Calculated properties

| Crystal | Space group | Method | Remark | Result | experimental value |
|---|---|---|---|---|---|
| AgZn2AlSe4 | I-4 | HSE06+D3 | - | theoretical E_g^dir 2.22 eV; mass density 5.27 g/cc; formation energy with respect to competing phases 20 meV atom⁻¹ | - |
| In₆TeO₁₂ | R3̄ | HSE | - | theoretical E_g^dir 2.87 eV | - |
| cubic antiperovskite Ca₃SnO | - | HSE | - | theoretical E_g^dir 0.37 eV | - |
| BaTi₂SnO₆ | R3m | HSE | - | theoretical E_g^dir 2.83 eV; theoretical E_g^SOC 2.65 eV | - |
| LiVRuSi | P4/nmm | HSE | - | theoretical E_g^dir 0.36 eV | - |
| ReOs₂GaGe₄ | Pnn2 | HSE | - | theoretical E_g^dir 1.39 eV | - |
| MgAs2 | I4122 | r2SCAN+rVV10 | - | theoretical E_g^dir 1.14 eV | - |
| Ca2SmTaO6 | P21 | HSE | 4f levels left out | theoretical E_g^dir 6.12 eV | - |
| BaTiOF4 | C2/c | r2SCANh | - | theoretical E_g^dir 4.74 eV; theoretical E_g^SOC 4.70 eV; mass density 4.51 g/cc; formation energy with respect to competing phases 66 meV atom⁻¹ | - |
| BaSn2O5 | Cmce | HSE | - | theoretical E_g^dir 3.33 eV; mass density 6.49 g/cc; formation energy with respect to competing phases 106 meV atom⁻¹ | - |
| magnesium tin nitride | P4/m | HSE | - | theoretical E_g^dir 2.08 eV; mass density 4.35 g/cc; formation energy with respect to competing phases 161 meV atom⁻¹ | MgSnN2 (alloy, Fm-3m): band gap = 2.3 eV |
| LaCu₂O₄ | Ima2 | r2SCAN+U | - | theoretical E_g^dir 0.66 eV | - |